Calculated properties

Formula; Space group; System; Theory; Remark; Calculated energy gap [eV]; measured
Nb2Fe3Sn2; No. 160; -; HSE06; -; 1.34; -
TiMo2Co; Imm2; -; optB88-vdW; -; 0.00; -
YZr3; No. 194; -; r2SCAN; -; 0.00; -
VNbO4; Cmm2; -; AM05; -; 0.00; -
GaAl2B2As5; No. 44; -; HSE06; -; 1.11; -
Cs2SF4Cl2; No. 87; -; HSE06; -; 3.06; -
TlCdRhCl6; P312; +0.5% biaxial strain in the (10-10) plane; SCAN+rVV10; -; 2.06; -
YMoO3; Pnma; +2.4% uniaxial strain along [001]; HSE06; not the ground state; 1.66; -
CdSnS2; Amm2; on the lattice of PbSnS2; LDA; -; 0.00; -
Zn3S2Te; No. 156; ε_biax = -0.5% in the (0001) plane; PBEsol0; -; 1.82; -
SrClBr; No. 129; -; LDA; -; 3.85; -
Hg6STe5; C222; on the lattice of Cd6STe5; r²SCAN-L; -; 0.00; -
L12 Mn3Ge; Pm-3m; -1% biaxial strain in the (001) plane; HSE06; -; 0.00; unstrained Mn3Ge (phase not stated): band gap = 0 eV (a metal, no gap)
RbNa2SbSeS3; No. 8; -; evGW@r²SCAN; -; 4.69; -
Li2ZnSnS4; No. 121; -; PBEsol; -; 1.77; Li2ZnSnS4 (Pc): band gap = 2.87 eV (powder, diffuse reflectance)
AuPd2Zn; No. 123; -; r²SCAN+SOC; -; 0.00; -
CuGaZn; No. 129; -; HSE06; -; 0.00; -
BeCdZn2S4; No. 160; ε_biax = -3% in the (0001) plane; HSE06; -; 2.61; -
NaScBi2O6; R3; -; SCAN0; -; 2.60; -
ordered Hf0.5Ti0.5Ge; No. 166; -; WC; -; 0.00; -
ordered Cd0.4Zn0.6O; No. 8; uniaxial [100] strain of +1.2%; DD-RSH-CAM; -; 2.45; Cd0.4Zn0.6O (alloy, wurtzite, P63mc): optical gap = 2.95 eV (direct, electrodeposited polycrystalline film, optical transmission)
Ag4Zn2Al; No. 139; -; HISS+SOC; -; 0.00; -
In4P2AsSb; No. 115; -; LDA; -; 0.00; -
Zr3NbGa2C2; No. 156; lattice parameters set to Zr3NbAl2C2 values; HSE06; -; 0.00; -